First-principles data

Formula & Space group & System & Theory & Remark & Result & measured \\
\hline
CaAsP & #33 & - & hybrid DFT (HSE06) & - & V/N 28.9 A^3/atom & - \\
In$_{2}$AlN$_{2}$As & #156 & - & DFT (r2SCAN) & - & density 5.683 g cm⁻³; average nearest-neighbor distance ⟨d$_{NN}$⟩ 2.118 angstrom; lattice parameter a 3.651 angstrom; unit-cell parameter c 18.20 angstrom; ⟨d$_{NN}$⟩ (As site, 4-fold coordination) 2.485 angstrom & - \\
CsHgN$_{3}$O$_{6}$ & #146 & -1.5% biaxial strain in the (0001) plane & DFT (r2SCAN) & - & V/N 15.3 A^3/atom & - \\
Mo3Al4 & I4/mmm & on the lattice of Fe3Al4 & hybrid DFT (HSE06) & - & D(E) averaged from about 0.2 eV below to about 0.2 eV above E$_{F}$ 0.379 states/eV per atom & - \\
BaPb2Te3 & P-3m1 & -0.5% biaxial strain in the (0001) plane & GW (G0W0 from HSE06) & - & calculated band gap 1.99 eV & - \\
Ti$_{2}$Cr & #139 & -3% biaxial strain in the (001) plane & DFT (r2SCAN) & - & lattice parameter a 2.980 angstrom; unit-cell parameter c 9.924 angstrom; density 5.569 g cm⁻³; average nearest-neighbor distance ⟨d$_{NN}$⟩ 2.553 angstrom; shortest Cr nearest-neighbour distance 2.553 angstrom; maximum distance from Cr to its first-shell neighbors 2.553 angstrom & - \\
CrWN$_{2}$ & #25 & -0.8% biaxial strain in the (001) plane & DFT (r2SCAN) & - & D(E) averaged from about 0.2 eV below to about 0.2 eV above E$_{F}$ 0.622 states/eV per atom; average electron speed at the Fermi level 3.300 10⁵ m/s; energy relative to the unstrained structure 3.281 meV atom⁻¹; mean in-plane stress σ$_{∥}$ (positive = tensile) -7.149 GPa & - \\
K$_{2}$PbBr$_{4}$ & #12 & - & hybrid DFT (HSE06) & - & calculated minimum direct band gap 3.880 eV & - \\
h-BN & P63/mmc & -4.5% biaxial strain in the (0001) plane, other dimensions held & DFT (LDA) & - & energy relative to the unstrained structure 145.3 meV atom⁻¹; mean in-plane stress σ$_{∥}$ (positive = tensile) -65.34 GPa & - \\
CuGaSi$_{2}$O$_{6}$ & #146 & +1% biaxial strain in the (0001) plane & hybrid DFT (HSE06) & - & V/N 9.0 A^3/atom & - \\
Li2PbGeS3Se & Cm & - & PET-OMat-S (machine-learned potential) & - & V/N 22.2 A^3/atom & - \\
PdSi2 & Fm-3m & - & OFR2 & - & D(E) averaged from about 0.2 eV below to about 0.2 eV above E$_{F}$ 0.300 states/eV per atom; average electron speed at the Fermi level 7.930 10⁵ m/s; total-energy difference E − E_C2/m -15.36 meV atom⁻¹ & - \\
Co$_{4}$Pt$_{3}$Mn$_{2}$ & #12 & -2.4% biaxial strain in the (001) plane & DFT-PBEsol & - & maximum distance from Pt to its first-shell neighbors 2.717 angstrom; out-of-plane strain normal to (001) 2.409 % & - \\
ordered InP$_{0.875}$Sb$_{0.125}$ & #115 & - & r²SCAN+SOC & - & hole effective mass m$_{h}$* harmonically averaged over directions 0.134 m_e & - \\
ordered Sr$_{0.75}$Ca$_{0.25}$O & #221 & - & r²SCAN+rVV10 & - & CBM effective mass 0.52 m_e & - \\
2H-MoSSe & - & - & SCAN & - & calculated band gap 0.00 eV & MoSSe (Janus 1H monolayer, P3m1): optical gap = 1.75 eV (monolayer, 77 K, photoluminescence) \\
Ge4SnSe2Te3 & R-3m & - & PET-OMat-S (machine-learned potential) & - & bulk modulus B 45 GPa & - \\
fluorite-type PtSn2 & Fm-3m & +0.75% biaxial strain in the (111) plane & hybrid DFT (HSE06) & - & D(E) averaged from about 0.2 eV below to about 0.2 eV above E$_{F}$ 0.275 states/eV per atom; average electron speed at the Fermi level 10.52 10⁵ m/s; energy relative to the unstrained structure 1.196 meV atom⁻¹; mean in-plane stress σ$_{∥}$ (positive = tensile) 1.136 GPa & - \\
Al$_{5}$N$_{3}$PAs & #21 & - & DFT (r2SCAN) & - & configurational energy (Imm2 ordering taken as zero) -0.529 meV atom⁻¹ & - \\
Co$_{2}$CuNi$_{2}$Al$_{5}$ & #38 & - & DFT (r2SCAN) & - & D(E) averaged from about 0.2 eV below to about 0.2 eV above E$_{F}$ 0.420 states/eV per atom & - \\
PbVO$_{3}$ & #11 & spins ferromagnetic & optB88-vdW & doubtful: it includes the strain energy of another functional's geometry & E$_{f}$ -2.17 eV per atom & - \\
Mg$_{2}$Hg$_{2}$S$_{3}$Se & #12 & - & DFT (r2SCAN) & - & D(E) averaged from about 0.4 eV below to about 0.4 eV above E$_{F}$ 0.153 states/eV per atom & - \\
Al$_{4}$SiO$_{8}$ & #12 & -2.4% biaxial strain in the (001) plane & PET-OMat-S+D3(BJ) (machine-learned potential) & - & energy relative to the unstrained structure 12.71 meV atom⁻¹; mean in-plane stress σ$_{∥}$ (positive = tensile) -8.507 GPa & - \\
PdAuAg2In6 & P2 & - & MACE-MPA-0 (machine-learned potential) & without LO-TO splitting & highest phonon wavenumber at q = 0 (without LO–TO splitting) 148 1/cm & - \\